Crystal & Symmetry & Case & Functional & Average volume per atom [Å3/atom] & lab value \\
\hline
CuK$_{2}$F$_{2}$Br$_{2}$ & No. 12 & - & MACE-MPA-0 (machine-learned potential) & 24 & - \\
Cl & P21/c & at 1.5 GPa & rVV10 & 24 & Cl (Cmce) at ambient pressure: volume 27.89 Å³/atom (55 K, diffraction) \\
K2MgGeS4 & I-42m & - & PET-MAD-S 1.6 (machine-learned potential) & 24 & - \\
niobium diboride (NbB$_{2}$) & No. 59 & - & BEEF-vdW & 11 & - \\